## ordered Sc0.25Al0.75N [Cm], cell parameters taken from GaAl3N4
DFT (LDA) results
theoretical min. direct gap: 4.044 eV

## Cl1 F1 Rb2 [Pma2]
DFT-PBE results
theoretical min. direct gap: 4.705 eV

## Cd1 Pb5 Te6 [C2/m], -1% strain applied along the [100] axis
HSE06@PBE results
theoretical min. direct gap: 1.207 eV

## ordered AlP0.25As0.75 [Amm2]
PBEsol0 results
theoretical min. direct gap: 2.807 eV

## S1 Se1 W1, sheet, biaxially strained in plane by -1.5%
DFT-HSE06 results
theoretical min. direct gap: 2.615 eV

## ordered In0.25Ga0.75Se0.5S0.5 [P3m1], under biaxial strain of -2.25% in the (0001) plane
GW (G₀W₀@PBE) results
theoretical min. direct gap: 2.379 eV

## ordered Mo0.5W0.5O3 [P4mm], -3.6% uniaxial deformation along [110], cell otherwise fixed
GLLB-SC results
remark: doubtful: the cells may differ in a second way, such as a distortion that only some of them made, so their differences needn't come from the stated change
theoretical min. direct gap: 1.599 eV

## Al2 As3 Ga1 [P3m1], under biaxial strain of +1% in the (0001) plane
GW (G₀W₀@PBE) results
theoretical min. direct gap: 1.659 eV

## Ca1 F2 [P42/mnm], under biaxial strain of +2.4% in the (001) plane
GW (G₀W₀@PBEsol) results
theoretical min. direct gap: 10.27 eV
expt.: unstrained Ca1 F2 (fluorite, Fm-3m): smallest direct gap 11.7 eV (single crystal, Γ15-Γ1 interband transition, above exciton peak, reflection spectra)

## In1 Na5 S2 Se2 [P21], -0.5% strain applied along the [001] axis
PBE0@PBE results
theoretical min. direct gap: 3.375 eV

## O5 Ta2 [Pmmn]
HSE06@PBE results
theoretical min. direct gap: 4.546 eV
expt.: O5 Ta2 (Amm2): band gap 4.0 eV (powder, diffuse reflectance)

## zinc-blende AgI, I-4m2 starting geometry
DFT-HSE06 results
theoretical min. direct gap: 2.050 eV
expt.: band gap 2.8 eV (zincblende)

## HfGeO4 [I41/a], +6.75% shear strain between [100] and [001]
mBJ results
theoretical min. direct gap: 6.295 eV

## tetragonal BiOI [P4/nmm]
GW (G₀W₀@PBE) results
theoretical min. direct gap: 2.676 eV
expt.: smallest direct gap 1.94 eV (298 K, optical absorption)

## Al5P3As2 [R3m], +1.5% biaxial strain in the (0001) plane
DFT-PBEsol results
theoretical min. direct gap: 2.056 eV

## InGaN2 [P3m1], +1% biaxial strain in the (0001) plane
HSE06@PBE results
theoretical min. direct gap: 1.323 eV
expt.: In0.5Ga0.5N (alloy, wurtzite, P63mc): band gap 1.75 eV (film, 295 K, optical absorption)

## Al2 As2 In1 Sb1 [Imm2], -3% uniaxial deformation along [001], cell otherwise fixed
DFT (LDA) results
theoretical min. direct gap: 0.478 eV

## FeAsS [P21/c], -1% biaxial strain in the (100) plane
DFT (LDA) results
theoretical min. direct gap: 0.938 eV
expt.: unstrained FeAsS (P21/c): band gap 0.78 eV

## La2 Lu1 O6 Y1 [Pm], under biaxial strain of -0.8% in the (100) plane
DFT-HSE06 results
theoretical min. direct gap: 5.656 eV

## rutile SnO2 [P42/mnm]
GW (G₀W₀@PBE) results
theoretical min. direct gap: 2.769 eV
expt.: band gap 3.7 eV (rutile, 0 K)

## ordered Sb2S1.5Se1.5 [Pm], +0.5% strain applied along the [010] axis
r²SCAN+D3(BJ) results
theoretical min. direct gap: 1.185 eV
expt.: Sb2S1.5Se1.5 (alloy, Pnma): band gap 1.33 eV (nanostructure, optical absorption)

## ordered Sn0.75Ge0.25O [Cm]
DFT (LDA) results
theoretical min. direct gap: 1.570 eV

## NaCl-type GaN
DFT-HSE06 results
theoretical min. direct gap: 4.118 eV
expt.: GaN (P63mc): band gap 3.4 eV (bulk)

## Al4 In1 N6 Sc1 [Cm]
DFT-PBEsol results
theoretical min. direct gap: 2.913 eV

## Al1 Cd1 Cl1 S2 [P2/m]
HSE06@PBE results
theoretical min. direct gap: 2.465 eV

## 14H-SiC, under biaxial strain of -3% in the (10-10) plane
HSE06@PBE results
theoretical min. direct gap: 3.857 eV
expt.: unstrained SiC (3C, F-43m): smallest direct gap 6.0 eV (298 K)

## ordered In0.4Ga0.2Al0.4As [R3m]
DFT-HSE06 results
theoretical min. direct gap: 0.999 eV

## alpha-cristobalite-like CO2
GLLB-SC results
theoretical min. direct gap: 10.64 eV

## Al2 La1 S6 Y1 [R32], under biaxial strain of +2.4% in the (0001) plane
DFT-PBEsol results
theoretical min. direct gap: 1.338 eV

## cubic PbTiO3 [Pm-3m]
HSE03 results
theoretical min. direct gap: 2.482 eV

## KBaTiBiO6 [F-43m], at 12 GPa
DFT-PBE results
theoretical min. direct gap: 1.029 eV

## LaAuO2 [R-3m], at 10 GPa
GW (G₀W₀@PBE) results
theoretical min. direct gap: 3.211 eV